We ran r²SCAN+rVV10 on Se-site Pb (Pb_{Se}) (site 1 of 2) in epsilon-InSe (6.25% Pb) (remark: doubtful: the k-mesh, or the interpolation on it, may be too coarse) and found that its lattice constant c is 17.20 Å, its mean distance from the doped site to its 3 nearest neighbours is 3.033 Å and its change in volume per atom is 1.323 %.

When alpha-V2O5 (space group Pmmn) is calculated with r2SCAN (remark: doubtful), the lattice constant c is 4.371 Å. Measurements on it find a = 3.545, b = 11.498, c = 4.345 Å (diffraction, on the paper's own axes).

When a potassium-for-rubidium substitution in RbH2SeI (space group Pmma) (1-in-8 replacement) is calculated with HSE06 (remark: doubtful), the lattice constant c is 6.694 Å and the change in volume per atom is -0.483 %.

We ran r²SCAN+rVV10 on CrF5 (space group Pbcm) and found that its lattice constant c is 5.498 Å. Experiment gives it a = 7.829, b = 7.534, c = 5.518 Å (on the paper's own axes).

When Ge-site Sn (Sn_{Ge}) in rhombohedral GeTe (1 in 27) is calculated with r2SCAN (remark: doubtful: the k-mesh, or the interpolation on it, may be too coarse), the lattice constant c is 11.22 Å and the mean distance from the doped site to its 6 nearest neighbours is 3.154 Å.

We ran r2SCAN on Te substituting for Cu (site 2 of 2) in Cu3SbSe4 (space group I-42m) (1 in 12) and found that its lattice constant c is 11.62 Å, its mean distance from the doped site to its 4 nearest neighbours is 2.861 Å and its change in volume per atom is 2.609 %.

We ran HSE06 on O-site C (C_{O}) in alpha-cristobalite SiO2 (space group P41212) (12.5% C) and found that its lattice constant c is 7.298 Å, its mean distance from the doped site to its 2 nearest neighbours is 1.809 Å and its change in volume per atom is 8.418 %.

We ran r2SCAN on N-site F (F_{N}) in hexagonal WN (space group P-6m2) (25% F) and found that its lattice constant c is 2.925 Å and its change in volume per atom is 7.543 %.

When O-site P (P_{O}) in NiAl2O4 (space group I41/amd) (1 in 16) is calculated with PBEsol, the lattice constant c is 7.776 Å and the change in volume per atom is 3.031 %.

We ran r2SCAN on In-site Nb (Nb_{In}) (site 2 of 2) in Ti2In5 (space group P4/mbm) (10% Nb) and found that its lattice constant c is 2.963 Å, its mean distance from the doped site to its 10 nearest neighbours is 2.953 Å and its change in volume per atom is -0.980 %.

When Pd-site Pt (Pt_{Pd}) (8-fold site) in CoPd3Se6 (space group R-3) (1 in 12) is calculated with r2SCAN (remark: doubtful: two programs disagree under PBEsol), the lattice constant c is 16.81 Å.

When Sn3PtS5Se3 (space group P3m1) is calculated with r²SCAN+D3(BJ) (remark: doubtful: two programs disagree under rev-vdW-DF2), the lattice constant c is 23.59 Å.